First-principles data

HSE06 predicts that the (111) surface of Y$_{2}$Ni$_{6}$B (space group Fm$\bar{3}$m) (13.4 Å thick film) has a computed band gap of 0.0 eV.

rVV10 predicts that ZrTi$_{2}$Sn$_{2}$S$_{10}$ (space group C2/m) has a computed band gap of 0.1 eV.

HSE06 predicts that the (11-20) surface of LiYPo2 (space group R-3m) (13.1 Å film) has a computed band gap of 1.6 eV.

PBEsol predicts that the (001) surface of TiTa6W5 (space group Immm) (20.5 Å film) has a computed band gap of 0.0 eV.

LDA predicts that Y$_{2}$Cu$_{2}$Ga (space group Immm) has a computed band gap of 0.0 eV.

mBEEF gives the (110) surface of Ta$_{8}$Nb (space group I4/mmm) (20.9 Å thick film) a computed band gap of 0.0 eV.

r2SCAN+rVV10 predicts that LiAgMn2TiSe6 (space group P312) has a computed band gap of 0.0 eV.

SCAN0 predicts that Rh2As2TeSe (space group P21) has a computed band gap of 1.9 eV.

HSE06 gives the (100) facet of NaAcPb2S4 (space group I4/mmm) (t_film = 8.9 Å) a computed band gap of 1.8 eV.

PBEsol gives Cu5Zn4Sn (space group P4/mmm) a computed band gap of 0.0 eV.

HSE06 gives a (100) film of CaScSe2 (about 8 Å thick ({110} on the underlying cubic axes), with Mg for the outermost Ca) a computed band gap of 0.0 eV.

N12 predicts that the (10$\bar{1}$0) surface of CsSnBi (space group P6$_{3}$mc) (7.9 Å thick film) has a computed band gap of 0.0 eV.

HSE06 predicts that Rh$_{2}$MoO$_{6}$ (space group P4$_{2}$/mnm) (remark: doubtful) has a computed band gap of 0.6 eV.

HSE06 gives LaAg$_{2}$Zn (space group R$\bar{3}$m) a computed band gap of 0.0 eV.

HSE06 gives a (110) film of YScCu (about 12 Å thick (on the ordered crystal's own axes), with Ag for the outermost Cu) a computed band gap of 0.0 eV.

TASK predicts that MgAl$_{2}$Te$_{4}$ (space group C2) has a computed band gap of 3.6 eV.

v2-sregTM predicts that a film with its surfaces parallel to the (110) planes of AgIn$_{5}$ (slab thickness of about 9 Å) has a computed band gap of 0.0 eV.

HSE06 gives the (11$\bar{2}$0) surface of ordered Cd$_{0.25}$Zn$_{0.75}$S (space group R3m) (7.7 Å thick film) a computed band gap of 3.3 eV. Experiment gives Cd0.25Zn0.75S (alloy, P63mc) a band gap of 3.2 eV (film, optical absorption).

LDA gives Te$_{6}$As$_{3}$P$_{5}$ (space group Pm) a computed band gap of 0.0 eV.

MS-PBEl predicts that TaNbB2 (space group P4/mmm) has a computed band gap of 0.0 eV.

HSE06 gives Na$_{2}$SiN$_{2}$ (space group C2/m) a computed band gap of 1.1 eV.

GW (G₀W₀@PBE) predicts that Ag4B4TeSSe6 (space group P1) has a computed band gap of 2.2 eV.

rVV10 gives a sheet of ZrSHBr (space group R3m) (2 layers) a computed band gap of 0.7 eV.

optPBE-vdW predicts that ScTi$_{4}$In$_{5}$ (space group P4/mmm) has a computed band gap of 0.0 eV.

PBEsol gives the (10$\bar{1}$0) surface of YAgAl (space group P$\bar{6}$2m) (6.2 Å thick film) a computed band gap of 0.0 eV.

r2SCAN+D3(BJ)-ATM predicts that the (100) surface of BaAu$_{2}$SnSb (space group I$\bar{4}$m2) (4.7 Å thick film) has a computed band gap of 0.0 eV.

r2SCAN gives a film with its surfaces parallel to the (11$\bar{2}$0) planes of KZrTe$_{2}$ (thickness t ≈ 8 Å (ordered-cell indices), Na substitution at the outermost K sites) a computed band gap of 0.0 eV.

HSE06 gives the (101) surface of SrCo2Sb2 (space group I4/mmm) (4.0 Å film) a computed band gap of 0.0 eV.

HSEsol predicts that the (110) surface of full-Heusler caesium potassium antimonide (9.1 Å thick film) has a computed band gap of 0.5 eV. Measurements on CsK2Sb (cubic, AlCu2Mn type, Fm-3m) find a band gap of 1.0 eV (p-type).

PBEsol predicts that the (100) surface of MgNi$_{2}$Si$_{2}$ (space group I4/mmm) (7.6 Å thick film) has a computed band gap of 0.0 eV.

HSE06 gives the (11$\bar{2}$0) surface of TiTa$_{6}$Nb$_{2}$ (space group P$\bar{3}$m1) (9.2 Å thick film) a computed band gap of 0.0 eV.

WC predicts that Cd2Zn2Hg2S3Se3 (space group Cm) has a computed band gap of 0.2 eV.